DFT-PBE predicts that a two-dimensional crystal of Se3TeTiW (+0.75% in-plane biaxial strain) has an average nearest-neighbor distance ⟨d_NN⟩ of 2.593 Å, an out-of-plane distance between the outermost atoms of 3.512 Å, a minimum distance from W to its nearest neighbors of 2.557 Å and a longest center-to-vertex distance in the W coordination polyhedron of 2.748 Å.

DFT-PBEsol gives α-Ti (P63/mmc) (+0.8% biaxial strain in the (0001) plane) an electronic density of states near the Fermi level (within about 0.2 eV) of 1.069 states/eV per atom, a mean Fermi speed of 2.741 10⁵ m/s, a strain energy of 0.662 meV atom⁻¹ and a mean in-plane stress σ_∥ (positive = tensile) of 1.552 GPa.

DFT-PBEsol gives Li2NbO6Ta (No. 5) (+2% [010] uniaxial strain, lateral dimensions fixed) a computed energy gap of 3.73 eV.

PET-OMAD-S (machine-learned potential) predicts that Li2NbSbSe6 (No. 148) has a volume per atom of 21.6 Å³ per atom.

Experiment gives Rb2Te (phase not stated) a band gap of 3.3 eV. HSE03 predicts that antifluorite Rb2Te (Fm-3m) has a computed energy gap of 2.55 eV.

As measured, Cs2SnBr6 (Fm-3m) has a highest zone-centre phonon of 222 cm⁻¹ (298 K, nu3 (t1u) mode). DFT-r2SCAN predicts that Cs2SnBr6 (Fm-3m) (remark: without LO-TO splitting) has a highest optical phonon frequency at Γ of 207 cm-1.

DFT-PBEsol predicts that BCo2Pd (No. 62) (remark: doubtful) has a magnetization M of 0.60 μB/atom.

DFT-PBE predicts that NbFeP (Pnma) has a magnetization M of 0.00 μB/atom.

PW91 predicts that HfMo (No. 187) has a computed energy gap of 0.00 eV.

SevenNet-l3i5 (machine-learned potential) predicts that B2CoMn (No. 119) has a lowest optical-branch frequency at the BZ center (negative for an imaginary mode) of 114.0 cm-1.

DFT-r2SCAN gives IrPdSi2 (No. 31) (biaxially strained by +3% in the (001) plane) a longest center-to-vertex distance in the Ir coordination polyhedron of 2.966 Å and a perpendicular strain ε_⊥ along the (001) normal of -2.482 %.

DFT-PBE predicts that MoO4Ta (No. 65) has an electronic density of states near the Fermi level (within about 0.2 eV) of 0.550 states/eV per atom.

DFT (LDA) gives L12 Pt3Ti (No. 221) (biaxially strained by +1.2% in the (001) plane) an electronic density of states near the Fermi level (within about 0.2 eV) of 0.418 states/eV per atom and a mean Fermi speed of 2.557 10⁵ m/s.

DFT-r2SCAN predicts that L10 GaTi has a volume per atom of 15.5 Å³ per atom.

In the lab, unstrained BAs (zinc blende, F-43m) shows a smallest direct gap of 4.12 eV (300 K, spectroscopic ellipsometry). HSE06@PBE predicts that wurtzite BAs (P63mc) (-1.2% biaxial strain in the (0001) plane) has a computed direct gap E_g,dir of 3.323 eV.

DFT-PBE gives AlMoCo6 (P-6m2) (-1.6% biaxial strain in the (11-20) plane) a volume per atom of 11.3 Å³ per atom.

DFT (LDA) predicts that Ba2Fe3LaO9 (No. 164) (at p = 2.5 GPa) has a ΔV/V_0 of -1.250 %.

DFT-PBE predicts that PtPbCSn (P3m1) has a volume per atom of 21.8 Å³ per atom.

DFT-PBE predicts that CoMnSe2Zr2 (No. 160) (biaxially strained by -3% in the (0001) plane) has a perpendicular strain ε_⊥ along the (0001) normal of 3.451 %.

DFT (LDA) predicts that Pd2Ni5 (R-3m) (no spin) (remark: doubtful: it includes the strain energy of another functional's geometry) has a total energy minus that of the run with ferromagnetic starting moments of 62.27 meV per Ni atom.

GFN1-xTB (tight binding) gives C5Si4Sn (No. 156) an electron effective mass m* of 0.67 m_e.

DFT-PBEsol gives 3C-germanium carbide an energy difference ΔE with respect to the P63mc phase of 0.41 meV atom⁻¹.

DFT-r2SCAN gives AgNb (No. 129) (biaxially strained by -0.5% in the (001) plane) a volume per atom of 17.8 Å³ per atom.

DFT-PBEsol gives ZrTi (Pm-3m) (at 15 GPa) a volume per atom of 17.1 Å³ per atom.